DFT results

We ran DFT-HSE06 on Cs$_2$InBiCl$_6$ [Fm-3m, cubic] and found that its volume per atom is 37 Å3/atom.
When In2Ga4AlP7 [Imm2] is calculated with PET-OMAD-S+D3(BJ) (machine-learned potential), the formation energy per atom is -0.3 eV per atom.
We ran MACE-MPA-0 (machine-learned potential) on TaPtCu [P-6m2] and found that its lowest Γ-point phonon frequency excluding acoustic modes (imaginary reported as negative) is 61.83 1/cm.
When Ag2Al2Se2TeS [P1] (at 4 GPa) is calculated with mBEEF, the volume per atom is 24 Å3/atom.
When GeBiO$_2$I [I4mm, tetragonal] is calculated with WC, the lowest photon energy hν with α ≥ 10 μm⁻¹ is 2.906 eV, the reflectivity R(λ = 589 nm) is 27.71 %, the real refractive index (589 nm) is 3.223, the optical extinction coefficient at a wavelength of 589 nm is 0.011, the real refractive index (193 nm) is 1.964 and the optical extinction coefficient at a wavelength of 193 nm is 1.915.
When LaTiTaO$_6$ [P-31c, trigonal] is calculated with r2SCAN+D3(BJ)-ATM (remark: without LO-TO splitting), the top zone-centre optical mode is 760 1/cm.
When Ag$_4$RhNi [I422, tetragonal] is calculated with AM05 (remark: doubtful: it includes the strain energy of another functional's geometry), the formation energy per atom is 0.3 eV per atom.
When TiAuGa [F-43m, cubic] (biaxially strained by -2.4% in the (001) plane) is calculated with DFT-r2SCAN, the strain-induced change in total energy is 9.630 meV/atom and the mean biaxial stress (tension positive) is -3.396 GPa.
When HfZr$_2$ [I4/mmm, tetragonal] is calculated with WC, the DOS within ~0.2 eV of E$_F$ is 1.533 states/eV per atom and the Fermi velocity averaged over the Fermi surface is 3.725 10⁵ m/s.
We ran DFT-PBEsol on alpha-GeTe (biaxially strained by +1% in the (0001) plane) (remark: without LO-TO splitting) and found that its top zone-centre optical mode is 115 1/cm. In experiments on unstrained GeTe (rhombohedral, R3m), the highest zone-centre phonon is 122 cm⁻¹ (A1 mode, Raman).
We ran DFT-PBEsol on rock-salt PbSe [Fm-3m] (+2.4% biaxial strain in the (110) plane) and found that its strain-induced change in total energy is 9.594 meV/atom and its mean biaxial stress (tension positive) is 2.202 GPa.
We ran rVV10 on SnCl$_2$ [P2$_1$2$_1$2$_1$, orthorhombic] (constrained to the GeCl$_2$ lattice) and found that its calculated lowest direct bandgap is 2.756 eV. When unstrained SnCl2 (Pnma) is measured, the band gap is 3.9 eV (300 K, diffuse reflectance).
When Ba$_4$SrAu$_2$S$_4$O$_4$ [Immm, orthorhombic] is calculated with DFT-r2SCAN (remark: doubtful), the mean high-frequency relative permittivity is 5.074 and the static refractive index n(0) averaged over directions is 2.252.
We ran GAM on MgZnGe [F-43m, cubic] and found that its volume per atom is 21 Å3/atom.
We ran DFT (LDA) on Co$_2$AlSi$_2$ [P-3m1, trigonal] and found that its DOS within ~0.2 eV of E$_F$ is 0.290 states/eV per atom.
When LiCuGa2Se4 [I-42m] is calculated with DFT (LDA), the formation energy per atom is -0.7 eV per atom.